Computed values

compound	symmetry	method	remark	result	measured
SrMgAgAu₂	I4̄m2, tetragonal	DFT (r2SCAN)	-	Sr 4d PDOS at E_F (states/eV/Sr atom) 0.46; Ag 4d PDOS at E_F (states/eV/Ag atom) 0.035; Au 5d PDOS at E_F (states/eV/Au atom) 0.049	-
FrPtTl	C2/m, monoclinic	hybrid DFT (HSE06)	-	calculated E_g 0.00 eV	-
Sc₃RhO	Cmcm, orthorhombic	DFT (r2SCAN)	-	K_0 125 GPa	-
CsSrVS₄	P2₁/m, monoclinic	r2SCAN+rVV10 shifted to the HSE06 gap	-	principal refractive index at 589 nm (axis inclined 38° to c) 2.41; n_b(589 nm) 2.55; index of refraction at 18° to the a-axis for a wavelength of 589 nm 2.56	-
LaSc₃Fe	Pm3̄m, cubic	DFT (r2SCAN)	-	plasma frequency ω_p 2.78 eV; √⟨v_F²⟩ 2.78 ×10⁵ m/s; ρλ 19.2 ×10⁻¹⁶ Ω m²	-
Ti₅Ir₄Pd	P4/mmm, tetragonal	DFT (r2SCAN)	-	density of states at the Fermi energy including spin-orbit interaction 0.84 per eV per atom	-
BeAlH₅	C2/c, monoclinic	DFT (r2SCAN)	-	mean atomic volume 8.5 Å³ per atom	-
Sr₂Pt₄CuSn₃	P4̄m2, tetragonal	DFT (r2SCAN)	-	density of states at the Fermi level 0.46 per eV per atom	-
NiIn₂Se₄	P1, triclinic	hybrid DFT (HSE06)	-	calculated E_g 1.69 eV	-
BaSrGeO₄	P2₁2₁2₁, orthorhombic	DFT (r2SCAN)	-	bulk/shear modulus ratio 1.82; longitudinal acoustic velocity 5.02 km/s; shear wave velocity 2.83 km/s; v_m 3.14 km/s; Debye temperature 374 K; lower limit of lattice thermal conductivity 0.95 W/m-K	-
La3YCu4	P4/mmm	DFT (r2SCAN)	-	plasma frequency ω_p 4.85 eV; √⟨v_F²⟩ 5.61 ×10⁵ m/s; ρλ 12.3 ×10⁻¹⁶ Ω m²; lowest plasma frequency ω_p 4.07 eV; maximum plasma frequency 5.19 eV; product of resistivity and electron mean free path along the most favourable axis 10.8 ×10⁻¹⁶ Ω m²	-
ScGeF₇	P2₁/m, monoclinic	DFT (r2SCAN)	-	electron m* (∥ b) 1.5 m_0; electron m* (∥ a) 1.9 m_0; conduction-band effective mass normal to the (001) plane 30 m_0	-
Gd₂Ta₂O₇Cl₂	C2/m, monoclinic	r2SCAN shifted to the HSE06 gap	-	principal refractive index at 589 nm (axis inclined 40° to c) 2.11; index of refraction at 16° to the a-axis for a wavelength of 589 nm 2.14; n_b(589 nm) 2.15	-
CaLa2B10O19	C2	DFT (r2SCAN)	-	energy separation between the two highest valence bands 0.01 eV	-
Ti₄CoNi	F4̄3m, cubic	DFT (r2SCAN)	-	Ti 3d PDOS at E_F (states/eV/Ti atom) 0.88; Co 3d PDOS at E_F (states/eV/Co atom) 0.33; Ni 3d PDOS at E_F (states/eV/Ni atom) 0.50	-
BaSrCuSi3	Fmmm	DFT (r2SCAN)	-	average imaginary part of the interband relative permittivity (800–2500 nm) 13	-
Cu₂TiSn	P6₃/mmc, hexagonal	DFT (r2SCAN)	-	reflectivity for light of wavelength 450 nm 53 %; reflectivity for light of wavelength 550 nm 52 %; reflectivity for light of wavelength 633 nm 55 %; reflectivity for light of wavelength 650 nm 55 %	-
Rb₂VI₄Br₂	C2/m, monoclinic	r2SCAN+U+rVV10	-	m(V) 1.20 Bohr magnetons; m(I) -0.03 Bohr magnetons; m(Br) -0.08 Bohr magnetons	-
BaPd₅Al₂	Immm, orthorhombic	DFT (r2SCAN)	-	wavelength of the dip in reflectivity 510 nm; reflectivity at the dip 52 %	-
ordered SnTe₀.₂₅S₀.₇₅	Pmn2₁, orthorhombic	r2SCAN+rVV10	-	bulk modulus −V(∂P/∂V) 28.4 GPa	-
La₄Pd₃Zn	Pmm2, orthorhombic	DFT (r2SCAN)	-	K_0 61 GPa	-
ZnRuTaO₆	P4₂nm, tetragonal	DFT (r2SCAN)	-	m_e* (∥ ab) 2.4 m_0; m_e* along c 1.4 m_0	-
BaCaPd₂Ga₂	P3̄m1, trigonal	DFT (r2SCAN)	-	electron occupation of the 5p subshell per barium atom 6.0; occupied Ba 5p band centre relative to E_F -13.83 eV; electron occupation of the 4d subshell per palladium atom 9.4; occupied Pd 4d band centre relative to E_F -3.11 eV; electron occupation of the 4s subshell per gallium atom 1.5; occupied Ga 4s band centre relative to E_F -6.21 eV	-
Cu2Se	P43212	DFT (r2SCAN)	-	mean atomic volume 16.3 Å³ per atom	Cu2Se (F-43m): volume = 16.60 Å³/atom (diffraction)
TaFe₂Ir	P4/mmm, tetragonal	DFT (r2SCAN)	-	interband part of Im ε(ω) at a photon energy of 0.5 eV 58; interband part of Im ε(ω) at a photon energy of 0.75 eV 43; interband part of Im ε(ω) at a photon energy of 1 eV 34; interband part of Im ε(ω) at a photon energy of 1.25 eV 34; interband part of Im ε(ω) at a photon energy of 1.5 eV 35; interband part of Im ε(ω) at a photon energy of 2 eV 27	-
HoCoB₅O₁₀	P2₁/c, monoclinic	r2SCAN+U	4f moments left out	logarithmic derivative of the magnetic moment with respect to volume -0.01; bulk modulus −V(∂P/∂V) 162 GPa	-
CsAgVBr6	C2	r2SCAN+U+rVV10	-	splitting between the top valence band and the next same-spin band 0.05 eV	-
Sr₂Zn₄Ga₃Si	P4̄m2, tetragonal	DFT (r2SCAN)	-	electron occupation of the 3p subshell per silicon atom 3.5; occupied Si 3p band centre relative to E_F -2.99 eV	-
MnGa₂S₄	Pm, monoclinic	DFT (r2SCAN)	-	distance to the convex hull 50 meV atom⁻¹; cohesive energy 3.83 eV per atom; crystallographic density D_x 3.50 g/cm3	MnGa2S4 (α, C2/c): density = 3.6 g/cm³ (X-ray density)
KBeCrTe₃	Cmcm, orthorhombic	r2SCAN+rVV10	-	zz component of the K electric-field-gradient tensor in its principal axis system 0.52 ×10²¹ V/m²; η_Q(K) 0.88; magnitude of C_Q(K) 0.755 MHz; frequency of the uppermost K NQR line 0.423 MHz; zz component of the Be electric-field-gradient tensor in its principal axis system 0.16 ×10²¹ V/m²; η_Q(Be) 0.70	-
K3Na3N2O8	Pbcn	DFT (r2SCAN)	-	energy separation between the two highest valence bands 0.00 eV	-
Ag₂CdSnS₄	Pm, monoclinic	r2SCAN+rVV10	-	density of states at the Fermi level 0.014 per eV per atom	-